two-layer pseudowollastonite (CaSiO₃), +2.4% strain applied along the [001] axis by M06-SX => computed smallest direct gap 6.777 eV
InSnRbBr₄Cl₂ (C2, no. 5), -2.4% biaxial strain in (001), no Poisson relaxation by DFT (r2SCAN) => computed smallest direct gap 2.693 eV
Na2SrSiO4 (I-42m) by DFT (r2SCAN) => computed smallest direct gap 5.150 eV
WMoNaK₃O₈ (P3m1, no. 156) by r²SCAN+D3(BJ)-ATM => computed smallest direct gap 5.054 eV
SnSiGe2 (Pmm2) by hybrid DFT (HSE06) => computed smallest direct gap 0.523 eV
ScSBr (C2/m) by r²SCAN+D3(BJ) => computed smallest direct gap 2.943 eV
AlSb (aluminum antimonide) (F4̄3m, no. 216), (001) plane strained biaxially by -2.4% by DD-RSH-CAM => computed smallest direct gap 2.133 eV [experimental value: unstrained AlSb (F-43m): smallest direct gap = 2.2 eV]
Pb2Zn3CdO6 (C2) by evGW0@r²SCAN => computed smallest direct gap 2.534 eV
ZrRhSb (zirconium rhodium antimonide) (F4̄3m, no. 216), +1.5% biaxial strain in (110), no Poisson relaxation by hybrid DFT (HSE06) => computed smallest direct gap 2.356 eV
AgInGa4S4Se4 (P-42m), +0.75% shear strain between [110] and [001] by SCAN0 => computed smallest direct gap 2.499 eV
Li-Ti-Pt-Tl compound LiTiPtTl (F4̄3m, no. 216) by hybrid DFT (HSE06) => computed smallest direct gap 1.844 eV
Ni₄Ti₂ZrHfGe₄ (Pm, no. 6), shear strain of +3.38% between the [010] and [001] directions by N12-SX => computed smallest direct gap 0.701 eV
SnCs₂Cl₄Br₂ (C2/m, no. 12) by hybrid DFT (HSE06) => computed smallest direct gap 3.369 eV
Al2In3Ga3N8 (P3m1) by hybrid DFT (HSE06) => computed smallest direct gap 1.352 eV
ordered Ge₀.₅Si₀.₅C (P4̄m2, no. 115), (001) plane strained biaxially by +2.4% by PBE0 => computed smallest direct gap 3.380 eV
ordered Mg₀.₅Zn₀.₅O (P6̄m2, no. 187), under 8 GPa by DFT (LDA) => computed smallest direct gap 2.141 eV [experimental value: Mg0.5Zn0.5O (alloy, P63mc): band gap = 4.5 eV (film)]
CdTe (cadmium telluride) (R3m, no. 160) by DSH => computed smallest direct gap 1.821 eV [experimental value: CdTe (F-43m): band gap = 1.5 eV (bulk)]
yellow HgI₂ (Cmc2₁, no. 36), under 0.5 GPa by DD-PBE0 => computed smallest direct gap 3.560 eV [experimental value: HgI2 (red tetragonal, P42/nmc) at ambient pressure: band gap = 2.1 eV (300 K)]
Rb₂ZnO₂ (rubidium zinc oxide) (Ibam, no. 72), lattice parameters set to K₂ZnO₂ values by GW (G₀W₀@r²SCAN) => computed smallest direct gap 4.541 eV
MgZnK₂F₆ (magnesium zinc potassium fluoride) (Fm3̄m, no. 225) by hybrid DFT (HSE06) => computed smallest direct gap 8.076 eV
B₃N₂P (I4̄m2, no. 119) by MGGAC => computed smallest direct gap 2.400 eV
BaSr₂Ti₃O₉ (barium strontium titanium oxide) (P4/mmm, no. 123) by DFT (PBEsol) => computed smallest direct gap 2.088 eV
Ge7SSe5Te (R3m) by DFT (PBEsol) => computed smallest direct gap 0.316 eV
Ga₂In₃P₂Sb₃ (C2, no. 5) by WC (remark: doubtful: the gap is so narrow that the bands may be crossed or inverted) => computed smallest direct gap 0.049 eV